Computed values

Calculations on cubic AlNbO4 (space group F-43m) with r2SCAN yield an effective mass of electrons of 2.38 mₑ. With PBEsol, we obtain for orthorhombic IrPdSi2 (space group Pmc21) a D(E) averaged from about 0.2 eV below to about 0.2 eV above EF of 0.205 states/eV per atom, a G_VRH of 89.59 GPa, an aggregate Young's modulus Y (VRH) of 233.8 GPa, a Poisson's ratio νH in the Hill approximation of 0.304, an isotropic aggregate VP of 5.569 km s⁻¹ and an isotropic aggregate VS of 2.952 km s⁻¹. With HSE06, we obtain for orthorhombic Ag2GeS2Te (space group Cmc21) (+4.5% shear strain between [010] and [001]) a theoretical electronic band gap of 1.4 eV. Calculations on trigonal RbCdBiF6 (space group P312) with PET-MAD-S 1.6 (machine-learned potential) yield a formation energy of -2.6 eV/atom. Calculations on cubic AgBC4N4 (space group P-43m) with r2SCAN yield an atomic volume of 19 Å³ per atom. Calculations on cubic Cs2NaInH6 (space group Fm-3m) (at 4.5 GPa) with r2SCAN yield an atomic volume of 15 Å³ per atom. With PBEsol, we obtain for Ruddlesden-Popper Ba2SnO4 (space group I4/mmm) (remark: doubtful) a lattice contribution to the thermal conductivity normal to the c axis at 300 K of 4.870 W/(m·K). Calculations on HfZr2CN2 (space group I4mm) with r2SCAN yield an a-axis lattice constant of 3.252 Å, a length of lattice vector c of 13.88 Å, a mass density of 9.067 g/cc and an average nearest-neighbor distance of 2.280 Å. Calculations on orthorhombic ZrTiGe2O8 (space group Immm) (at 5 GPa) with HSE06 yield a lowest Γ-point phonon frequency excluding acoustic modes (imaginary reported as negative) of 67.18 cm⁻¹. With HSE06+D3(BJ), we obtain for ZrSSe (space group P63mc) a theoretical smallest direct gap of 1.949 eV. When LuIr (Pm-3m) is measured, the volume is 18.46 Å³/atom (diffraction). Calculations on hexagonal LuIr (space group P63/mmc) with PBEsol yield an atomic volume of 21 Å³ per atom. Calculations on hexagonal NaBrF2 (space group P63/mmc) (at 4 GPa) with G0W0+BSE yield an Eb^exc of the direct-exciton ground state of 2.208 eV and a n_BSE(589 nm) of 1.569. Calculations on Cu2MgSiS3Te (space group Cm) with HSE06 yield an atomic volume of 21 Å³ per atom. With PBEsol, we obtain for tetragonal CeScSi (space group I4/mmm) (-2% biaxial strain in the (001) plane) (remark: without LO-TO splitting) a maximum zone-center phonon frequency (no LO-TO splitting) of 286 cm⁻¹. With r2SCAN, we obtain for monoclinic Y4S2TeSeH4 (space group C2/m) a theoretical electronic band gap of 2.3 eV. With HSE06, we obtain for tetragonal Pt2CuZn (space group P4/mmm) a lowest Γ-point phonon frequency excluding acoustic modes (imaginary reported as negative) of 106.9 cm⁻¹.